DFT results

| formula | space group | case | method | remark | result | measured |
|---|---|---|---|---|---|---|
| LaCu2 | P6/mmm | at 2.5 GPa | DFT-LDA | - | in-plane ρ0 × λ (⊥ c) 9.122 10⁻¹⁶ Ω m²; ρ × λ parallel to the c axis 14.85 10⁻¹⁶ Ω m² | - |
| AuCu3-type YSn3 | Pm-3m, no. 221 | - | DFT (PBEsol) | - | ρ(300 K) 21.2 micro-ohm cm | - |
| SiGe | P-3m1, no. 164 | - | DFT (r2SCAN) | - | unit-cell edge length a 3.907 Å; c-axis length 6.458 Å; density 3.918 g/cm^3; ⟨dNN⟩ 2.396 Å; minimum first-shell distance around Si 2.379 Å; distance from Si to its farthest first-shell neighbor 2.413 Å | - |
| rock-salt PbTe | Fm-3m | - | PET-OMAD-S (machine-learned potential) | - | cell volume per atom 33.4 Å³ per atom | volume = 33.36 Å³/atom (120 K, diffraction) |
| RuNbN2 | P-3m1 | - | DFT (r2SCAN) | - | density of states N(E) averaged over approximately EF ± 0.2 eV 0.552 states/eV per atom | - |
| Sc3PtAu2 | P-3m1 | - | DFT-LDA | - | polycrystalline longitudinal elastic wave velocity vl 4.150 km s⁻¹; aggregate shear-wave velocity VS 1.909 km s⁻¹; Debye temperature from elastic constants 245.5 K | - |
| Ti2Mo3 | R-3m, no. 166 | - | PBE+SOC | - | density of states N(E) averaged over approximately EF ± 0.2 eV 0.931 states/eV per atom | - |
| L10 PdAu | P4/mmm | - | DFT (PBEsol) | - | bulk modulus B0 191 GPa | - |
| TaNbRu2 | P4/mmm, no. 123 | - | DFT (PBEsol) | - | density of states N(E) averaged over approximately EF ± 0.2 eV 0.874 states/eV per atom; ⟨vF⟩ 3.960 10⁵ m/s; isotropic shear modulus μ (Hill approximation) 88.33 GPa; isotropic Young's modulus in the Voigt–Reuss–Hill (VRH) scheme 237.6 GPa; elastic modulus C11 422.9 GPa; elastic modulus C12 151.4 GPa | - |
| Zn4Te3Se | P-43m, no. 215 | - | DFT-LDA | - | birefringence n∥ − n⊥ relative to the optic axis 0.000 | - |
| AlN | - | (0001) plane strained biaxially by +2% | DFT (PBEsol) | - | polycrystalline longitudinal elastic wave velocity vl 10.26 km s⁻¹; aggregate shear-wave velocity VS 6.050 km s⁻¹; Debye temperature from elastic constants 903.9 K | unstrained AlN (P63mc): longitudinal speed of sound = 10.4 km/s; unstrained AlN (hexagonal, P63mc): Debye temperature = 903 K (from elastic constants, from single-crystal elastic constants); unstrained AlN (wurtzite, P63mc): transverse speed of sound = 6333 m/s |
| RuNbCN | R3m, no. 160 | - | DFT (PBEsol) | without LO-TO splitting | highest phonon wavenumber at q = 0 (without LO–TO splitting) 753 cm-1 | - |
| vacancy-ordered double perovskite Cs2SnCl6 | - | under an applied pressure of 1.5 GPa | PET-OMAD-S (machine-learned potential) | - | directionally averaged lattice thermal conductivity κL at 300 K 0.721 W/m-K; average lattice thermal conductivity of the isotopically pure crystal at 300 K 0.724 W/m-K | - |
| rutile MgF2 | - | +2% [001] uniaxial strain | DFT (PBEsol) | - | directional harmonic mean hole mass ⟨1/mh*⟩⁻¹ 2.971 mₑ; E_strained − E_unstrained 1.777 meV/atom; uniaxial normal stress (compression negative) 3.075 GPa | - |
| fluoroperovskite CsCaF3 | - | - | PET-OMAD-S (machine-learned potential) | - | polycrystalline longitudinal elastic wave velocity vl 4.683 km s⁻¹; aggregate shear-wave velocity VS 2.662 km s⁻¹; Debye temperature from elastic constants 335.5 K | - |
| CdPbSe2 | P-4m2, no. 115 | - | DFT-LDA | - | conduction-band effective mass 0.28 mₑ | - |
| Al2BAs3 | I-4m2, no. 119 | (110) plane strained biaxially by -0.5% | hybrid DFT (HSE06) | - | calculated band gap 1.45 eV | - |
| hexagonal TiB2 | - | (0001) plane strained biaxially by +1% | DFT (r2SCAN) | - | calculated band gap 0.00 eV | unstrained TiB2 (P6/mmm): band gap = 0 eV (a metal, no gap) |
| SrLi | Pm-3m | - | PBEsol+D3(BJ) | - | density of states N(E) averaged over approximately EF ± 0.2 eV 1.066 states/eV per atom; ⟨vF⟩ 4.489 10⁵ m/s; polarization-averaged intraband plasma energy 4.696 eV; direction-averaged ρλ 11.76 10⁻¹⁶ Ω m² | - |
| Cs2AgBiCl6 double perovskite | Fm-3m | at 4 GPa | MS2 | - | conduction-band effective mass 0.38 mₑ | - |
| rock-salt RbBr | Fm-3m | - | DFT (PBE) | - | calculated band gap 4.19 eV | band gap = 7.2 eV (NaCl structure) |
| LiI | P63mc, no. 186 | - | DFT (PBEsol) | - | elastic modulus C33 23.70 GPa; elastic modulus C44 4.27 GPa; Poisson's ratio νH in the Hill approximation 0.371; polycrystalline longitudinal elastic wave velocity vl 2.518 km s⁻¹; aggregate shear-wave velocity VS 1.139 km s⁻¹; Debye temperature from elastic constants 120.7 K | LiI (Fm-3m): Poisson's ratio = 0.264 (single crystal, 300 K), longitudinal speed of sound = 2.85 km/s (298 K); LiI (NaCl structure, Fm-3m): transverse speed of sound = 1.609 km/s (polycrystal, derived from elastic constants and density, VRH average); LiI (rocksalt, Fm-3m): Debye temperature = 178 K (from elastic constants, low-temperature limit) |
| NiAs-type SnCu | P63/mmc | +2.4% biaxial strain in the (0001) plane | PBE+D3(BJ)+SOC | - | density of states N(E) averaged over approximately EF ± 0.2 eV 0.323 states/eV per atom; ⟨vF⟩ 11.06 10⁵ m/s; E_strained − E_unstrained 12.03 meV/atom; average in-plane stress (σxx + σyy)/2 (tensile > 0) 4.248 GPa | - |
| WTaN2 | P3m1, no. 156 | - | DFT (PBE) | - | density of states N(E) averaged over approximately EF ± 0.2 eV 0.753 states/eV per atom; ⟨vF⟩ 2.733 10⁵ m/s | - |